1. Sr$_{3}$SiSe (space group P3m1), at 4 GPa: PBE minimum optical phonon frequency ω$_{min}$ at the Γ point (imaginary modes negative) 64.91 1/cm
2. GdY (space group R-3m): PBE (remark: not the ground state) net magnetization 3.64 μB/atom
3. LaRu$_{3}$Si$_{2}$ (space group P6/mmm): PBEsol E$_{form}$ -0.65 eV/atom
4. Sc2PN (space group P4/mmm): MACE-MPA-0 (machine-learned potential) Voigt–Reuss–Hill shear modulus 86.49 GPa, modulus of elasticity (Hill average) 213.0 GPa, elastic stiffness constant C$_{11}$ 230.0 GPa, elastic stiffness constant C$_{12}$ 113.5 GPa, elastic stiffness constant C$_{13}$ 45.65 GPa, elastic stiffness constant C$_{33}$ 319.1 GPa
5. CrMn$_{3}$Ge$_{4}$ (space group R3), -2.4% uniaxial strain along [0001]: PET-OMat-S (machine-learned potential) E$_{strained}$ − E$_{unstrained}$ 5.384 meV per atom, stress along the uniaxial loading direction (positive for tension) -5.045 GPa
6. hcp Ag (space group P6$_{3}$/mmc), -0.75% biaxial strain in the (11-20) plane: SCC-DFTB (tight binding) V/N 19.2 Å³/atom; vs measured: unstrained Ag (P63/mmc): volume 17.81 Å³/atom (diffraction)
7. Sr2HfFeO6 (space group Fm-3m), no spin: r2SCAN energy difference E − E(FM start) 901.8 meV per Fe atom
8. Sr$_{2}$BN$_{2}$I (space group R$\bar{3}$m): PET-OMAD-S (machine-learned potential) (remark: without LO-TO splitting) maximum zone-center phonon frequency (no LO-TO splitting) 1705 1/cm
9. MoW3Se6Te2, sheet, +2% uniaxial strain in its plane, at right angles to a shortest lattice vector, other dimensions held: Stillinger-Weber (force field) E$_{strained}$ − E$_{unstrained}$ 4.559 meV per atom, in-plane uniaxial stress (+ tensile, − compressive) 2.211 N/m
10. BaSr2Ti3O9 (space group P-3m1), -1% biaxial strain in the (11-20) plane: HSE06 computed min. direct gap 3.533 eV
11. RuCoB$_{2}$ (space group P2$_{1}$/m), on the lattice of FeCoB2: PBEsol density of electronic states g(E) within roughly 0.2 eV on either side of the Fermi level 0.628 states/eV per atom
12. Na$_{6}$ZnSn$_{2}$ (space group C2/m), -1.6% biaxial strain in the (010) plane: LDA density of electronic states g(E) within roughly 0.2 eV on either side of the Fermi level 0.093 states/eV per atom, E$_{strained}$ − E$_{unstrained}$ 1.900 meV per atom, mean in-plane normal stress in the tension-positive convention -0.809 GPa
13. MgSnN2 (space group R3m), +3% uniaxial strain along [0001]: revPBE+D3(BJ) (remark: without LO-TO splitting) maximum zone-center phonon frequency (no LO-TO splitting) 649 1/cm
14. RuNiGe$_{2}$ (space group P4/mmm): PBE density of electronic states g(E) within roughly 0.2 eV on either side of the Fermi level 0.550 states/eV per atom, average electron speed at the Fermi level 3.998 10⁵ m/s
15. La$_{2}$Co$_{2}$I (space group P$\bar{6}$m2): PET-OMat-S (machine-learned potential) V/N 25.7 Å³/atom
16. Sr2MnAs2O9 (space group C2/c): PBE+U net magnetization 0.21 μB/atom
17. ordered InP$_{0.5}$As$_{0.5}$ (space group P$\bar{4}$m2): revPBE minimum optical phonon frequency ω$_{min}$ at the Γ point (imaginary modes negative) 59.03 1/cm
18. AuCoO$_{2}$ (space group R$\bar{3}$m): PBEsol ρ 11.10 g/cm3, average nearest-neighbour interatomic distance 1.950 Å, a-axis length 2.862 Å, unit cell dimension c 18.22 Å, ⟨d⟩ from the Co site to its 6 NNs 1.902 Å
19. Rh$_{3}$O$_{4}$ (space group Fd$\bar{3}$m): PET-OMat-S (machine-learned potential) V/N 12.0 Å³/atom
20. LiLaTi$_{2}$O$_{6}$ (space group I$\bar{4}$2m), at 3 GPa: r2SCAN computed electronic band gap 2.55 eV
21. As$_{2}$Se$_{3}$ (space group C2/m), +2% biaxial strain in the (100) plane, other dimensions held: PBE+D3(BJ) minimum optical phonon frequency ω$_{min}$ at the Γ point (imaginary modes negative) 47.85 1/cm
22. alpha-LiBi, +0.8% uniaxial strain along [100]: PBEsol (remark: doubtful: the k-mesh, or the interpolation on it, may be too coarse) V/N 23.0 Å³/atom
23. InTe, 2D form: HSE06 E$_{vac}$ − E$_{CBM}$ 3.82 eV
24. Mg3Zn2Cd3Se8 (space group Pm): rSCAN direction-averaged hole mass m$_{h}$ (harmonic mean) 0.412 m_0
25. YAlO$_{3}$ (space group R$\bar{3}$c): LDA (remark: doubtful: it includes the strain energy of another functional's geometry) structural energy difference relative to the Imma form 1.89 meV per atom
26. Ca3PbF8 (space group Cmmm), -3% biaxial strain in the (001) plane: PBEsol E$_{strained}$ − E$_{unstrained}$ 11.12 meV per atom, mean in-plane normal stress in the tension-positive convention -4.290 GPa
27. NaMnO$_{2}$ (space group P$\bar{1}$), +1% uniaxial strain along [001], other dimensions held: r2SCAN (remark: doubtful: it includes the strain energy of another functional's geometry) E$_{strained}$ − E$_{unstrained}$ 2.987 meV per atom
28. V2W2Se7Te (space group P3m1): PBE+D3(BJ) E$_{form}$ -0.55 eV/atom
29. Ca$_{2}$SnPBr$_{3}$ (space group P4/mmm), -0.75% uniaxial strain along [100]: LDA density of electronic states g(E) within roughly 0.2 eV on either side of the Fermi level 0.110 states/eV per atom
30. Au4VO4 (space group I-42m): PBEsol density of electronic states g(E) within roughly 0.2 eV on either side of the Fermi level 0.363 states/eV per atom
31. Ge$_{5}$Si$_{9}$ (space group C2), -0.8% biaxial strain in the (001) plane: PBEsol computed electronic band gap 0.46 eV
32. CdZnMo$_{2}$O$_{8}$ (space group P2), +0.8% biaxial strain in the (100) plane: PBE (remark: doubtful) direction-averaged hole mass m$_{h}$ (harmonic mean) 1.149 m_0